γ-nickel(311) slab, 11.5 Å film by LDA => work function 5.10 eV [lab value: Ni (Fm-3m): work function 5.15 eV (clean metal electrode)]
Hf$_{3}$Ti$_{2}$C$_{5}$ (Immm), neutral vacant hafnium site (Va$_{\mathrm{Hf}}$) (site 2 of 2), 30-atom cell, from the pure elements by PBEsol => E$_{f}$ 9.72 eV
Sc$_{5}$Ru$_{4}$Ga (P4/mmm), cadmium dopant on a gallium site (Cd$_{\mathrm{Ga}}$), 1 in 4 by PBEsol (remark: doubtful) => substitutional energy 0.68 eV
RhPt$_{2}$Al$_{4}$(10$\bar{1}$1) slab (R$\bar{3}$m), 10.8 Å film by TM (remark: doubtful: it includes the strain energy of another functional's geometry) => specific surface energy 2.08 J/m^2
HfCu$_{2}$Al (P6$_{3}$/mmc) by PBEsol => E$_{form}$ -0.35 eV atom⁻¹
WRhPt$_{3}$Ni (Cmcm) by r2SCAN => volume 14.3 A^3/atom
Sr$_{3}$Pt$_{7}$Au$_{2}$ (C2/m), indium dopant on a gold site (In$_{\mathrm{Au}}$), 1 in 6 by r2SCAN => substitutional energy -0.38 eV
hexagonal yttria (P$\bar{3}$m1), bismuth dopant on an yttrium site (Bi$_{\mathrm{Y}}$), 1 in 12 by RS-DDH => calculated widest DOS gap near the Fermi level E$_{F}$ 5.334 eV, calculated occupied-unoccupied gap 5.334 eV [lab value: undoped Y2O3 (bixbyite, Ia-3): band gap 5.5 eV]